First-principles data

Q: What does vdW-DF-cx give for ReNBr2 (space group Imm2)?
A: The formation energy is -0.09 eV per atom.

Task: estimate the DFT (r2SCAN) result for the (001) surface of In2B3Se3 (space group P-1) (remark: perhaps lowered by a distortion).
Answer: surface energy γ 0.13 J/m2

Task: estimate the DFT (r2SCAN) result for Ti5WO13 (space group C2) (gap: HSE06, wavelength: 589, thickness: 500).
Answer: computed Kane energy at the minimum direct band gap 0.00 eV

Q: What does r²SCAN+rVV10 give for TlBi (space group Pm-3m)?
A: The formation energy is 0.10 eV per atom.

Q: What does linear response in r²SCAN give for Mg2AgB3 (space group P-3m1)?
A: The electron-phonon coupling constant λ (r2SCAN) is 0.50.

Task: estimate the r²SCAN+rVV10 result for Ag4Bi2O5 (space group Pnna).
Answer: V/N 16.4 Å³/atom
In experiments on it, the volume is 16.22 Å³/atom (diffraction).

Task: estimate the hybrid DFT (HSE06) result for LaCoTeO6 (space group P312).
Answer: computed minimum direct band gap 4.51 eV

Task: estimate the DFT (r2SCAN) result for silica (SiO2) (space group P4_2/n).
Answer: frequency of the highest optical mode at q = 0 neglecting LO–TO splitting 1153 cm⁻¹, intensity of the strongest IR band in the 770–1250 cm⁻¹ region relative to the total IR intensity at all frequencies 25 %, integrated molar absorption coefficient of the strongest IR line from 770 to 1250 cm⁻¹ 659 km/mol per formula unit, volume-normalised total infrared band strength in the range 770–1250 cm⁻¹ 60.81 km/mol per Å³ and frequency of the strongest IR mode between 770 and 1250 cm⁻¹ 1028 cm⁻¹
When SiO2 (P42/mnm) is measured, the highest zone-centre phonon is 966.2 cm⁻¹ (Raman).

Task: estimate the DFT (r2SCAN) result for NaSn2S4 (space group R-3m).
Answer: formation energy -0.65 eV per atom

Q: What does r²SCAN+rVV10 give for Ag2CdGeTe4 (space group I-4) (temperature: 300)?
A: The lattice thermal conductivity along the most conductive direction at room temperature (BTE, r2SCAN) is 0.79 W/m·K, the average LTC at room temperature excluding isotope scattering, from r2SCAN Boltzmann transport calculations is 0.78 W/m·K, the τ_4ph⁻¹/τ_tot⁻¹ for heat-carrying modes (r2SCAN-BTE, T = 300 K) is 32.2 %, the phonon MFP at 50% of cumulative κL at room temperature from the Boltzmann transport equation with r2SCAN is 24.3 nm, the r2SCAN phonon thermal conductivity in the a direction at room temperature from Boltzmann transport theory is 0.79 W/m·K and the phonon thermal conductivity along b at room temperature from r²SCAN Boltzmann transport calculations is 0.79 W/m·K.

Task: estimate the DFT (r2SCAN) result for the (001) face of YSiHBrF3 (space group P2/m).
Answer: surface energy γ 0.02 J/m2

Q: What does hybrid DFT (HSE06) give for Ba3Ir2O9 (space group P-6m2)?
A: The computed energy gap is 2.14 eV.

Q: What does r²SCAN+rVV10 give for the (110) face of SiCF8 (space group P-43m)?
A: The surface energy γ is 0.07 J/m2.

Task: estimate the r²SCAN+U result for Ni5O8 (space group C2/m).
Answer: max. atomic moment 1.66 μ_B, magnetic polarization J 0.00 T and lowest energy among non-FM spin configurations, referenced to FM -80 meV per magnetic atom

Q: What does r²SCAN+rVV10 give for TlSiSe3 (space group R-3)?
A: The magnetic moment is 0.00 μB/atom.

Q: What does r²SCAN+rVV10 give for CsAgIn2Te4 (space group C2/c)?
A: The r2SCAN phonon thermal conductivity in the a direction at room temperature from Boltzmann transport theory is 0.43 W/m·K, the phonon thermal conductivity along b at room temperature from r²SCAN Boltzmann transport calculations is 0.37 W/m·K, the c-axis phonon thermal conductivity κph at room temperature (Boltzmann transport equation, r²SCAN meta-GGA) is 0.25 W/m·K, the phonon MFP at 50% of cumulative κL at room temperature from the Boltzmann transport equation with r2SCAN is 14.9 nm, the average LTC at room temperature excluding isotope scattering, from r2SCAN Boltzmann transport calculations is 0.35 W/m·K and the τ_4ph⁻¹/τ_tot⁻¹ for heat-carrying modes (r2SCAN-BTE, T = 300 K) is 22.4 %.

Q: What does DFT (r2SCAN) give for Ba5Nb2O9 (space group P63/mmc)?
A: The V/N is 18.4 Å³/atom.

Q: What does DFT (r2SCAN) give for the (101) surface of YWC2 (space group Pnma)?
A: The surface energy γ is 1.90 J/m2.

Task: estimate the r²SCAN+rVV10 result for La4GeSe3 (space group Pm-3m).
Answer: formation energy -2.02 eV per atom

Q: What does hybrid DFT (HSE06) give for BaSnGeSbAs (space group P4_2)?
A: The computed minimum direct band gap is 0.73 eV, the density is 5.50 g/cc and the E_hull (compound itself excluded from the hull) is 71 meV per atom.

Q: What does hybrid DFT (HSE06) give for PdPt3S4 (space group P4_2/m)?
A: The formation energy is -0.57 eV per atom.

Task: estimate the phonons at Γ and the response to a field (r²SCAN) result for CsSnSb (space group P3m1) (temperature: 600, bands: hse06, carriers: holes, doping: 19).
Answer: static dielectric constant εs (AMSET input) 13.6 and effective PO phonon energy ħω_PO 10 meV

Q: What does DFT (r2SCAN) give for Tb3O4F (space group R-3m)?
A: The compression modulus is 151 GPa.

Q: What does DFT (r2SCAN) give for CaPd6CdC (space group F-43m)?
A: The density is 9.70 g/cc, the cohesive energy (E_coh) is 4.28 eV per atom and the electronic DOS g(EF) is 0.13 per eV per atom.